DFT results

crystal, symmetry, theory, remark, result, experiment
Ag6SbF12, "R-3, no. 148", r2SCAN+rVV10, the magnetic order is undecided, maximum local magnetic moment 0.11 μ_B; μ_0M_s 0.04 T; absolute DOS spin polarization at EF 91 %, -
CaCo2AsN, "Cmcm, no. 63", r2SCAN+rVV10, -, maximum local magnetic moment 1.22 μ_B; μ_0M_s 0.00 T; absolute DOS spin polarization at EF 0.00 %; energy gain of the FM state over the most stable alternative spin configuration -47 meV per magnetic atom, -
Mn6AlGe, "C2/m, no. 12", r2SCAN+rVV10, -, maximum local magnetic moment 3.54 μ_B; μ_0M_s 0.35 T; absolute DOS spin polarization at EF 78 %, -
Lu3Y, P63/mmc, r²SCAN, -, maximum local magnetic moment 0.39 μ_B; μ_0M_s 0.23 T; absolute DOS spin polarization at EF 7 %; energy gain of the FM state over the most stable alternative spin configuration 10 meV per magnetic atom, -
MnCoGa2, P4/mmm, r²SCAN, -, maximum local magnetic moment 3.32 μ_B; μ_0M_s 0.59 T; absolute DOS spin polarization at EF 14 %; energy gain of the FM state over the most stable alternative spin configuration 27 meV per magnetic atom, "MnCoGa2 (Fm-3m): saturation moment per atom 0.335 μB (5 K, magnetometry)"
Sn15TaTe16, "R3m, no. 160", r2SCAN+rVV10, -, maximum local magnetic moment 1.63 μ_B; μ_0M_s 0.03 T; absolute DOS spin polarization at EF 67 %; energy gain of the FM state over the most stable alternative spin configuration 5 meV per magnetic atom, -
Cs3Hg2MnCl9, P-3m1, HSE06+D3, -, maximum local magnetic moment 4.45 μ_B; μ_0M_s 0.00 T, -
Ba16Zr7MoO32, "P4/mmm, no. 123", r2SCAN0, the magnetic order is undecided, maximum local magnetic moment 1.07 μ_B; μ_0M_s 0.03 T, -
Cu3Nb2O8, P-1, r²SCAN, -, maximum local magnetic moment 0.66 μ_B; μ_0M_s 0.00 T; energy gain of the FM state over the most stable alternative spin configuration -11 meV per magnetic atom, "ordered moment 0.89 μB (for Cu, the larger of two copper sites' moments, at 1.6 K, by neutron diffraction, on a powder)"
gadolinium manganite, "Pnma, no. 62", r²SCAN, -, maximum local magnetic moment 6.85 μ_B; μ_0M_s 0.60 T; energy gain of the FM state over the most stable alternative spin configuration -14 meV per magnetic atom, -
In8Cr(PF6)7F6, P1, r²SCAN, the magnetic order is undecided, maximum local magnetic moment 2.30 μ_B; μ_0M_s 0.01 T; energy gain of the FM state over the most stable alternative spin configuration 0.0 meV per magnetic atom, -
Ni3Zn, "Pm-3m, no. 221", r²SCAN, -, maximum local magnetic moment 0.55 μ_B; μ_0M_s 0.39 T; absolute DOS spin polarization at EF 57 %; energy gain of the FM state over the most stable alternative spin configuration 50 meV per magnetic atom, -
Sc4As3, "I-43d, no. 220", r²SCAN, -, maximum local magnetic moment 0.38 μ_B; μ_0M_s 0.22 T; absolute DOS spin polarization at EF 28 %; energy gain of the FM state over the most stable alternative spin configuration 10 meV per magnetic atom, -
CeTiGe, "P4/nmm, no. 129", r²SCAN, -, maximum local magnetic moment 1.10 μ_B; μ_0M_s 0.43 T; absolute DOS spin polarization at EF 29 %; energy gain of the FM state over the most stable alternative spin configuration 13 meV per magnetic atom, -
CuCd2(PO4)2, "P21/c, no. 14", r2SCAN+U, -, maximum local magnetic moment 0.75 μ_B; μ_0M_s 0.00 T; energy gain of the FM state over the most stable alternative spin configuration -5 meV per magnetic atom, -
Fe5B3, "I4/mcm, no. 140", r²SCAN, -, maximum local magnetic moment 2.42 μ_B; μ_0M_s 1.88 T; absolute DOS spin polarization at EF 21 %; energy gain of the FM state over the most stable alternative spin configuration 102.8 meV per magnetic atom, -
CaNi4O8, "R-3m, no. 166", r2SCAN+U, the magnetic order is undecided, maximum local magnetic moment 1.68 μ_B; μ_0M_s 0.00 T; energy gain of the FM state over the most stable alternative spin configuration -3 meV per magnetic atom, -
ZnMnSiO4, R-3, r2SCAN+U, -, maximum local magnetic moment 4.05 μ_B; μ_0M_s 0.00 T; energy gain of the FM state over the most stable alternative spin configuration -39 meV per magnetic atom, -
BaCoO2, "P3121, no. 152", r2SCAN+U, -, maximum local magnetic moment 2.38 μ_B; μ_0M_s 0.00 T; energy gain of the FM state over the most stable alternative spin configuration -74 meV per magnetic atom, -
Y3U2O10, "C2/m, no. 12", r2SCAN+U, the magnetic order is undecided, maximum local magnetic moment 0.53 μ_B; μ_0M_s 0.06 T; energy gain of the FM state over the most stable alternative spin configuration 0.0 meV per magnetic atom, -
Ag8Hg4NiGe3O16, "P1, no. 1", r²SCAN, -, maximum local magnetic moment 0.62 μ_B; μ_0M_s 0.00 T; energy gain of the FM state over the most stable alternative spin configuration 6 meV per magnetic atom, -
Eu4Sb2O, "I4/mmm, no. 139", r2SCAN+rVV10, -, maximum local magnetic moment 6.81 μ_B; μ_0M_s 1.67 T; absolute DOS spin polarization at EF 99 %; energy gain of the FM state over the most stable alternative spin configuration 6 meV per magnetic atom, -
MnFe2Ge3, "Cmmm, no. 65", r²SCAN, -, maximum local magnetic moment 2.52 μ_B; μ_0M_s 0.00 T; absolute DOS spin polarization at EF 0.00 %; energy gain of the FM state over the most stable alternative spin configuration -8 meV per magnetic atom, -
Sr16Cu7MoO28, "P1, no. 1", r2SCAN+U, the magnetic order is undecided, maximum local magnetic moment 0.60 μ_B; μ_0M_s 0.02 T; energy gain of the FM state over the most stable alternative spin configuration -15 meV per magnetic atom, -
TiNbC, "P3m1, no. 156", r²SCAN, the magnetic order is undecided, maximum local magnetic moment 0.19 μ_B; μ_0M_s 0.19 T; absolute DOS spin polarization at EF 43 %, -
Cu5FeO8, F-43m, r2SCAN+U+rVV10, -, maximum local magnetic moment 3.71 μ_B; μ_0M_s 0.25 T; energy gain of the FM state over the most stable alternative spin configuration -89 meV per magnetic atom, -
BaLaO, "P4/nmm, no. 129", r²SCAN, the magnetic order is undecided, maximum local magnetic moment 0.13 μ_B; μ_0M_s 0.07 T; absolute DOS spin polarization at EF 15 %, -
Zr2Co2In, "P4/mbm, no. 127", r²SCAN, -, maximum local magnetic moment 1.40 μ_B; μ_0M_s 0.00 T; absolute DOS spin polarization at EF 0.00 %; energy gain of the FM state over the most stable alternative spin configuration -32 meV per magnetic atom, -
SrMn2F6, "Pnma, no. 62", r2SCAN+U, -, maximum local magnetic moment 4.21 μ_B; μ_0M_s 0.00 T; energy gain of the FM state over the most stable alternative spin configuration -14 meV per magnetic atom, -
MnV2O5, "Cmcm, no. 63", r2SCAN+U+rVV10, -, maximum local magnetic moment 4.08 μ_B; μ_0M_s 0.00 T; energy gain of the FM state over the most stable alternative spin configuration -8 meV per magnetic atom, -
Ti2FeRu2Rh3B2, "Pbam, no. 55", r²SCAN, the magnetic order is undecided, maximum local magnetic moment 3.39 μ_B; μ_0M_s 0.42 T; absolute DOS spin polarization at EF 33 %; energy gain of the FM state over the most stable alternative spin configuration 3 meV per magnetic atom, "Ti2FeRu2Rh3B2 (P4/mbm): saturation moment per atom 0.22 μB (5 K, at 7 T)"
Ba16CrGe16Si15, "R3, no. 146", r²SCAN, the magnetic order is undecided, maximum local magnetic moment 3.60 μ_B; μ_0M_s 0.04 T; absolute DOS spin polarization at EF 68 %; energy gain of the FM state over the most stable alternative spin configuration 4 meV per magnetic atom, -